Simulation summary

[DFT-r2SCAN] SrPd2Ge (R-3m): volume = 19.5 Å³ per atom
[DFT-PBE] MoRe (Pm-3m): volume = 15.4 Å³ per atom
[HSEsol] Pb2GeSe4 (Ama2): volume = 27.4 Å³ per atom
[r2SCAN+rVV10] Tl2MnO4 (C2/m): volume = 16.1 Å³ per atom
[r2SCAN+U] magnesite (MgCO3) (R-3c): volume = 9.3 Å³ per atom; vs measured: volume 9.29 Å³/atom (diffraction)
[DFT-r2SCAN] NaHS (P213): volume = 17.2 Å³ per atom
[DFT-r2SCAN] Mg4Ir7As6 (Im-3m): volume = 15.7 Å³ per atom; vs measured: volume 15.53 Å³/atom (diffraction)
[r2SCAN+rVV10] Ag2TcBr6 (R-3): volume = 26.6 Å³ per atom
[DFT-r2SCAN] CsRbBa2Br6 (Immm): volume = 45.6 Å³ per atom
[DFT-r2SCAN] Ni2As (P4/nmm): volume = 12.4 Å³ per atom
[r2SCAN+rVV10] Eu2CuZnSn2 (P3m1): volume = 24.2 Å³ per atom
[DFT-r2SCAN] ZrTiCu2 (Fm-3m): volume = 16.0 Å³ per atom
[r2SCAN+rVV10] W3TeSe5 (C2/m): volume = 21.6 Å³ per atom
[DFT-PBE] RbAuI3 (C2/m): volume = 44.5 Å³ per atom; vs measured: volume 40.85 Å³/atom (295 K, diffraction)
[DFT-PBEsol] LaGa2 (P6/mmm): volume = 23.1 Å³ per atom; vs measured: volume 23.79 Å³/atom (diffraction)
[DFT-r2SCAN] RbHF2·H2O (Pc): volume = 13.1 Å³ per atom
[DFT-r2SCAN] Eu3Ir4Ge4 (I-43m): volume = 20.4 Å³ per atom
[r2SCAN+rVV10] TlAgCdSe2 (Pnma): volume = 26.6 Å³ per atom
[r2SCAN+rVV10] Ti4Ta5C8O2 (P-3m1): volume = 11.1 Å³ per atom
[DFT-PBE] Si4H (Cmce): volume = 19.5 Å³ per atom
[DFT-HSE06] LiYCdAs2 (P3m1): volume = 22.1 Å³ per atom
[r2SCAN+D4] Ti2VS4 (C2/m): volume = 16.8 Å³ per atom
[DFT-PBE] Lu3Pt (Pm-3m): volume = 23.3 Å³ per atom
[DFT-r2SCAN] Eu2PtBi (Cmcm): volume = 29.4 Å³ per atom